Task: estimate the SevenNet-l3i5 (machine-learned potential) result for V2Al3 [P4/m].
Answer: ΔHf -0.22 eV per atom

Task: estimate the r²SCAN result for the Ru-Co-Cu-Al compound Ru2CoCuAl2 [#123] (remark: doubtful: it includes the strain energy of another functional's geometry).
Answer: ΔHf -0.24 eV per atom

Q: What does HSE03 give for the (100) surface of SrRhZn [P4/nmm] (4.5 Å film)?
A: The work function Φ is 2.85 eV.

Task: estimate the GGA-PBEsol result for a Pd substitutional on Cu (6-fold site) in Sc-Cu compound ScCu5 [#191] (6.67% Pd-doped).
Answer: DOS within ~0.4 eV of EF 0.544 states/eV per atom

Q: What does HSE03 give for the (110) surface of MgMo4Ir5 [P4/mmm] (5.9 Å film)?
A: The work function Φ is 4.65 eV.

Task: estimate the r²SCAN result for the (110) surface of RuPt [P4/nmm] (7.6 Å film).
Answer: mean nearest-neighbor separation 2.586 angstrom, slab thickness between the outermost nuclei 5.716 angstrom and shortest interatomic distance 2.498 angstrom

Task: estimate the v2-sregTM result for a (100)-oriented surface of Mg-Pt-Pd compound Mg2PtPd3 [#65] (6.0 Å thin film).
Answer: work function Φ 4.60 eV

Task: estimate the GGA-PBEsol result for a (10-10)-oriented surface of zirconium nickel silicide (Zr3Ni4Si2) [#189] (21.8 Å thin film).
Answer: DOS within ~0.2 eV of EF 0.946 states/eV per atom

Q: What does LDA give for a neutral vacancy on the Te sublattice in rubidium sodium lithium telluride (Rb2NaLiTe2) [#115] (pure-element reservoirs, 24-atom supercell) (remark: doubtful: it includes the strain energy of another functional's geometry)?
A: The formation energy E_f is 3.69 eV.

Q: What does r²SCAN give for the (11-20) surface of IrAg2CuAl4 [P3m1] (10.5 Å film)?
A: The mean nearest-neighbor separation is 2.515 angstrom, the slab thickness between the outermost nuclei is 8.962 angstrom and the shortest interatomic distance is 2.353 angstrom.

Q: What does LDA give for the Ba-Cu-Au-Zn compound Ba4CuAu2Zn [#8] (remark: doubtful: it includes the strain energy of another functional's geometry)?
A: The ΔHf is -0.38 eV per atom.

Q: What does HSE06 give for neutral As on the P site (site 1 of 2) in Al4P3As [#25] (pure-element reservoirs, 32-atom supercell)?
A: The formation energy E_f is 0.23 eV.

Task: estimate the r²SCAN result for Rb2CuAgZn2S4 [#12].
Answer: ΔHf -0.91 eV per atom

Q: What does PBEsol+DMFT give for V2CS [#166]?
A: The max. long-lived d moment (PM state) is 0.164 μB, the largest instantaneous d-shell magnetic moment is 1.790 μB and the quasiparticle mass enhancement 1/Z is 1.242.

Task: estimate the GGA-PBEsol result for a slab model of the (0001) surface of Ag-Sn compound Ag3Sn (thickness: approx. 7 Å) (remark: doubtful).
Answer: DOS within ~0.2 eV of EF 0.328 states/eV per atom

Task: estimate the TASK result for a (110)-oriented surface of Y-Sc-Ru-Ag compound YScRuAg [#99] (4.7 Å thin film).
Answer: theoretical electronic band gap 0.00 eV

Q: What does GGA-PBEsol give for a (110)-oriented surface of Fe-Co-Pd-Ni compound FeCoPdNi [#99] (3.6 Å thin film)?
A: The surface energy is 2.28 J/m^2.

Q: What does rev-vdW-DF2 give for CdVO3 [P-1]?
A: The VRH shear modulus G is 15.93 GPa, the E_Hill is 41.47 GPa, the maximum zone-centre vibrational frequency of the computational cell is 939.1 cm^-1, the Poisson's ratio (Hill) is 0.301, the longitudinal acoustic velocity (polycrystalline average) is 3.381 km/s and the shear sound speed (polycrystalline) is 1.802 km/s.

Q: What does r²SCAN give for the (10-10) surface of Zr2NiZn3 [P63/mmc] (8.8 Å film)?
A: The DOS within ~0.2 eV of EF is 0.639 states/eV per atom, the spin polarization ratio near the Fermi energy is 4.89 % and the highest spin magnetic moment among all atomic sites is 0.764 μB.

Task: estimate the HSE06 result for the Ag-Cu compound Ag5Cu [#164] (remark: doubtful: it includes the strain energy of another functional's geometry).
Answer: ΔHf 0.05 eV per atom

Task: estimate the HSE06 result for Pd3PtIn4 [Im-3m].
Answer: bulk modulus B0 138 GPa

Q: What does HSE06 give for a Bi substitutional on Zr in cobalt zirconium silicide (Co2ZrSi2) [#139] (sublattice concentration 1/5)?
A: The DOS within ~0.4 eV of EF is 0.300 states/eV per atom.

Q: What does r²SCAN give for Cs2TcF6 [P-3m1]?
A: The unit-cell edge length a is 6.244 angstrom, the lattice constant c is 4.981 angstrom, the mass per unit volume is 4.716 g/cm3, the mean nearest-neighbor separation is 2.209 angstrom and the shortest interatomic distance is 1.944 angstrom.
When Cs2TcF6 (P-3m1) is measured, a = 6.24, c = 4.98 Å (200 K, diffraction).

Task: estimate the PET-OMat-S (machine-learned potential) result for CoPtCu2 [I4/mmm].
Answer: C44 88.95 GPa, Poisson's ratio (Hill) 0.352, longitudinal acoustic velocity (polycrystalline average) 4.406 km/s, shear sound speed (polycrystalline) 2.107 km/s and elastic Debye temperature θD 302.1 K

Task: estimate the PET-OMAD-S (machine-learned potential) result for Nb substituting for Mo in W7Mo [R-3m] (1 in 4).
Answer: substitution energy E_sub -0.19 eV

Task: estimate the HSE06 result for a (001)-oriented surface of gallium aluminum nitride (GaAl4N5) [#71] (7.2 Å thin film).
Answer: mean nearest-neighbor separation 1.940 angstrom, slab thickness between the outermost nuclei 5.690 angstrom and shortest interatomic distance 1.901 angstrom

Q: What does HSE06 give for the Ag-In compound Ag9In5 [#156] (remark: doubtful)?
A: The DOS within ~0.4 eV of EF is 0.313 states/eV per atom.

Task: estimate the r²SCAN result for Rb3LuP2O8 [P-3m1].
Answer: unit-cell edge length a 5.644 angstrom and lattice constant c 8.080 angstrom

Task: estimate the MVS result for a (10-10)-oriented surface of Y-Pt-Al compound YPt2Al [#194] (11.2 Å thin film).
Answer: work function Φ 3.50 eV

Task: estimate the HSE06 result for In4Ga2P3As3 [#115].
Answer: theoretical largest Eg near the Fermi energy 1.059 eV and theoretical energy separation between the highest filled and lowest empty states 1.059 eV

Q: What does r²SCAN give for a slab model of the (11-20) surface of Ta4SnC2P (around 8 Å in thickness, indices relative to the ordered structure's axes, outermost Sn exchanged for Si)?
A: The work function Φ is 4.23 eV.

Task: estimate the AM05 result for a neutral Al vacancy (18-fold site) in ZrCrAlC [P-6m2] (32-atom cell, from the pure elements) (remark: doubtful: it includes the strain energy of another functional's geometry).
Answer: formation energy E_f 2.55 eV